At the HSE06 level, Bi$_{2}$O$_{2}$ICl (space group #129) shows a computed band gap of 2.38 eV. When Bi2O2ICl (alloy, P4/nmm) is measured, the band gap is 1.86 eV (optical absorption edge).
At the Boltzmann transport at a constant relaxation time (r²SCAN's bands fitted to HSE06's, with spin-orbit coupling) level, CuLiTe (space group #120) (temperature: 600, bands: hse06, doping: 21) shows an n-type Seebeck coefficient S (CRTA, n = 10²¹ cm⁻³, T = 600 K) of -85 μV/K, an inertial (conductivity) effective mass at 10²¹ electrons/cm³ and 600 K of 0.64 mₑ, an n-type Fermi surface complexity factor N$_{v}$*K* (10²¹ cm⁻³, 600 K) of 3.6, a (S²σ)_max for electron doping (CRTA, τ = 10 fs, T = 600 K) of 28.7 μW/(cm K²), a (S²σ)_max for electron doping along the highest-PF axis (CRTA, τ = 10 fs, T = 600 K) of 29.0 μW/(cm K²) and a peak σS² along the most favorable axis relative to σS² along the least favorable axis at equal n-type doping (600 K) of 1.0.
At the r2SCAN level, BeTi$_{2}$Mg$_{3}$B$_{12}$ (space group #183) shows a volume of 8.8 Å3/atom.
According to Meep, on r²SCAN+rVV10, Hg$_{2}$Mg$_{2}$Te$_{3}$I$_{2}$ (space group #164) has an extinction ratio of the wire grid at 193 nm of 24.2 dB and a transmission of the wire grid at 193 nm of 29 %.
At the r2SCAN level, WNbLiO$_{6}$ (space group #146) shows an ε$_{inf}$ of 5.15, a frequency of the lowest Γ-point optical mode of 127 1/cm, a maximum phonon frequency ω$_{max}$ at Γ (with NAC) of 985 1/cm and an average frequency ω$_{avg}$ of the polar lattice vibrations of 168 1/cm.
According to r²SCANh, LiBe2BO4 (space group Pc) has a computed band gap of 9.19 eV.
At the r2SCAN level, AlTiO3 (space group R32) shows a magnetic moment of 0.20 μB per atom.
At the time-dependent r²SCAN level, RuReB$_{4}$ (space group #51) shows a TDDFT principal electron energy-loss peak position of 27.4 eV.
According to r²SCAN, for the best-conducting or the mean polarisation, Ta$_{2}$C (space group #58) (remark: above a zero of ε1 at 0.63 eV that is too damped to count) has a first plasmon energy E$_{p}$ (best-conducting or mean polarisation) of 22.40 eV.
At the r²SCAN+rVV10 level, BeYSi$_{2}$ (space group #63) shows a volume of 16.0 Å3/atom.
At the r2SCAN level, BeY$_{6}$I$_{12}$ (space group #148) shows an enthalpy of formation of -1.40 eV per atom.
According to phonons at Γ and the response to a field (r²SCAN), CsSn2GeSb3 (space group Pnma) (temperature: 900, bands: hse06, carriers: electrons, doping: 19) has a zero-frequency dielectric constant ε(0) given to AMSET of 14.8 and an effective polar phonon frequency in energy units of 9 meV.
At the r2SCAN level, Tc$_{5}$W$_{2}$Ge$_{2}$ (space group #63) shows a density ρ of 12.69 g/cm3, a decomposition energy ΔE$_{d}$ (compound minus competing phases) of 56 meV atom⁻¹, a cohesive energy (E$_{coh}$) of 6.14 eV per atom and a Fermi-level density of states of 0.42 per eV per atom.
According to r²SCAN+rVV10, the (11-26) facet of IrRhS$_{3}$ (space group #148) has a surface formation energy of 1.50 J m-2.
According to r²SCAN+rVV10, HfZnLuN$_{3}$ (space group #186) has a density ρ of 10.31 g/cm3 and a cohesive energy (E$_{coh}$) of 6.11 eV per atom.
According to r2SCAN, the (111) facet of NiNb$_{2}$ (space group #69) (no spin) has a workfunction of 4.29 eV.
According to r2SCAN, In$_{2}$YN$_{3}$ (space group #36) has a B$_{0}$ of 130 GPa.
According to r2SCAN, Zn$_{4}$SrGe (space group #187) has a magnetic moment of 0.00 μB per atom.
According to r2SCAN, GdLu3O6 (space group Ibca) has a B$_{0}$ of 157 GPa.
According to HSE06, Ag$_{2}$Ti$_{2}$VO$_{10}$P (space group #5) has a computed band gap of 2.92 eV.
At the HSE06 level, Zn$_{3}$Ge$_{2}$Te$_{5}$ (space group #160) shows a computed band-gap energy (incl. SOC) of 1.35 eV.
At the r2SCAN level, the (0001) facet of Ga$_{4}$Mn$_{12}$MgNa$_{3}$K$_{3}$As$_{12}$Te$_{4}$ (space group #164) shows a surface formation energy of 0.32 J m-2.
At the r2SCAN level, the (100) facet of Pb$_{2}$CaSr$_{5}$O$_{8}$ (space group #121) shows a surface formation energy of 0.51 J m-2.
At the HSE06 level, LaTl$_{2}$KS$_{3}$ (space group #11) shows a computed smallest valence-to-conduction band separation at the same k-point of 2.40 eV.